Computed values

Formula, Symmetry, Case, experimental value, Method, Remark, Result
Au3NbS2Se2, Cmm2, -, -, vdW-DF-C09, -, directionally averaged hole effective mass (harmonic mean) 0.548 mₑ
V-Sn compound VSn2, Fddd, -, -, SCAN+rVV10, doubtful: it includes the strain energy of another functional's geometry, E_form -0.1 eV atom⁻¹
rocksaline MgMoN2, -, strained +4.5% in shear between [11-20] and [0001], -, DFT-PBEsol, -, calculated VBM–CBM gap 0.7 eV
ScBiFe2O6 (scandium bismuth iron oxide), R3, ferromagnetic, -, DFT-r2SCAN, -, lattice constant a 5.398 Å; c 14.02 Å; ρ 6.499 g/cc; mean nearest-neighbour (NN) spacing 2.005 Å
C4H4N6S5, P21/c, -, -, DFT (LDA), doubtful: it includes the strain energy of another functional's geometry, E_form -0.1 eV atom⁻¹
CoPd5Si3 (cobalt palladium silicide), I-4m2, -, -, DFT-r2SCAN, without LO-TO splitting, highest optical phonon frequency at Γ 377 cm^-1
MgAl2Se4 (magnesium aluminum selenide), Ima2, C2-ordered, -, DFT-r2SCAN, -, E_form -1.1 eV atom⁻¹
HfCo2P2 (hafnium cobalt phosphide), P-3m1, -, -, PET-OMat-S (machine-learned potential), -, single-crystal elastic constant C44 98.41 GPa; ν_VRH 0.312; longitudinal sound speed in the polycrystalline material 5.700 km/s; transverse wave speed cT in a polycrystalline solid 2.977 km/s; θD from the mean sound velocity 412.4 K
As2Se3, C2/m, +2% uniaxial deformation along [010], "unstrained As2Se3 (phase not stated): smallest direct gap 2.0 eV (single crystal, 300 K, optical absorption)", PBE0, -, calculated Eg^dir 1.599 eV
N, Cmcm, pressurized to 3 GPa, "N2 (Pa-3): optical gap 8.5 eV (film, 6 K, VUV absorption)", QSGW, -, calculated Eg^dir 13.67 eV
Pu2SOF2, P-4m2, "ordered, space group P-4m2, 67% unlike pairs", -, DFT-HSE06, -, largest single-site spin moment (m_max) 4.522 μB
Mg3Cd3Se4Te2, P3m1, -, -, DFT-HSE06, -, calculated Eg^dir 1.418 eV; directionally averaged hole effective mass (harmonic mean) 0.370 mₑ